{"formula": "tetragonal KHF₂", "xc": "DFT-HSE06", "calculated direct band gap [eV]": 9.19}
{"formula": "CsYTe3O8", "sg": "R-3", "case": "on the r2SCAN structure", "xc": "HISS", "calculated energy band gap [eV]": 5.23}
{"formula": "C15 GdRh₂", "xc": "DFT-HSE06", "ΔHf [eV atom⁻¹]": -0.80, "observed": "formation enthalpy = -196 kJ/mol, or -0.678 eV per atom (give or take 0.017, by direct synthesis calorimetry)"}
{"formula": "corundum-type Mg₄Ta₂O₉", "xc": "HSE06+D3", "calculated direct band gap [eV]": 6.05}
{"formula": "antifluorite K₂S", "xc": "DFT-HSE06", "average volume per atom [Å³ per atom]": 34.0, "observed": "volume = 33.65 Å³/atom (diffraction)"}
{"formula": "HgIn2S4", "sg": "Fd-3m", "case": "on the r2SCAN structure", "xc": "LC-ωPBE", "calculated energy band gap [eV]": 6.20, "observed": "band gap = 2.0 eV (spinel, 300 K, direct, optical)"}
{"formula": "Cs2KMnF6", "sg": "Fm-3m", "xc": "SCAN", "elastic stiffness constant C33 [GPa]": 76.8, "elastic stiffness constant C44 [GPa]": 15.8, "elastic stiffness constant C66 [GPa]": 15.8}
{"formula": "NaInSe₂", "sg": "R-3m, rhombohedral", "xc": "r²SCAN0", "calculated energy band gap [eV]": 2.84}
{"formula": "D03-ordered Fe₃Al", "xc": "revPBE+D3", "lattice parameter along the a axis [Å]": 5.669, "observed": "a = 5.792 Å (BiF3 type (D03))"}
{"formula": "monoclinic B₂S₃", "xc": "RPBE", "remark": "it relaxed far from the starting structure", "ΔHf [eV atom⁻¹]": -0.45, "observed": "formation enthalpy = -60.3 kcal/mol (298.15 K, crystalline)"}
{"formula": "KY(TeO₃)₂", "sg": "Pnma, orthorhombic", "xc": "r²SCANh", "calculated direct band gap [eV]": 4.18}
{"formula": "YNiAl₂", "sg": "Cmcm, orthorhombic", "xc": "DFT-PBEsol", "lattice parameter along the a axis [Å]": 4.014, "b [Å]": 10.153, "c [Å]": 6.806}
{"formula": "rock-salt SnTe", "sg": "Fm-3m", "xc": "optB86b-vdW", "lattice parameter along the a axis [Å]": 6.358, "observed": "a = 6.28 Å (cubic)"}
{"formula": "Ni2In-type MnPtGa", "xc": "DFT-PBE", "ΔHf [eV atom⁻¹]": -0.43}
{"formula": "galena (PbS)", "sg": "Fm-3m", "xc": "MS2", "calculated energy band gap [eV]": 0.47, "observed": "band gap = 0.41 eV (powder, diffuse reflectance)"}
{"formula": "Gd₂CuO₄", "sg": "I4/mmm, tetragonal", "xc": "r²SCAN+D4", "average volume per atom [Å³ per atom]": 12.7, "observed": "volume = 12.85 Å³/atom (diffraction)"}